Computed values

Se$_4$SrY$_2$ (space group P2/m) | HSE06 | theoretical band gap: 2.11 eV
AlCo$_4$Nb (space group F$\bar{4}$3m), 1 + 1 superlattice | HSE06 | theoretical band gap: 0.00 eV
PbZnSeTe, sheet, two layers, turned 180°, Se over Te | HISS | theoretical band gap: 1.76 eV
Cu$_2$GeSSe$_2$ (space group Cmc2$_1$) | r2SCAN | theoretical band gap: 0.31 eV
Ni$_2$Si$_2$Ti (space group I4/mmm) | r2SCAN+rVV10 | theoretical band gap: 0.00 eV
GeHf (space group Pnma) | HSE06 | theoretical band gap: 0.00 eV [lab value: band gap = 0 eV (metallic, no gap)]
ErIrSi$_3$ (space group I4mm) | PBEsol | theoretical band gap: 0.00 eV
AgBaPdSb$_2$ (space group P4/nmm) | r2SCAN | theoretical band gap: 0.00 eV
ordered LiAuSe$_{0.5}$S$_{0.5}$ (space group C2/m), 2 + 2 superlattice | PBEsol | theoretical band gap: 0.84 eV
ordered Sn$_{0.5}$Ge$_{0.5}$Se$_2$ (space group P222$_1$), 4 + 4 superlattice | HSE06 | theoretical band gap: 2.38 eV
Na$_2$Se$_2$Sr (space group P$\bar{3}$m1) | HSE06 | theoretical band gap: 3.33 eV
BrLuO, ultrathin sheet, two layers, parallel, Br over O | HSE06+D3 | theoretical band gap: 5.16 eV
ordered Hf$_{0.5}$Ti$_{0.5}$Ir (space group P4/mmm), 1 + 1 superlattice | HSE06 | theoretical band gap: 0.00 eV
AgAuLi$_2$P$_4$ (space group P1), 1 + 1 superlattice | HSE06 | theoretical band gap: 0.67 eV
NTa (space group P6$_3$/mmc) | HSE06 | theoretical band gap: 0.00 eV [lab value: NTa (ε, hexagonal B35): band gap = 0 eV (a metal, no gap)]
Co$_3$Ir$_2$Ni$_3$ (space group Pmn2$_1$), 2 + 2 superlattice | PBEsol | theoretical band gap: 0.00 eV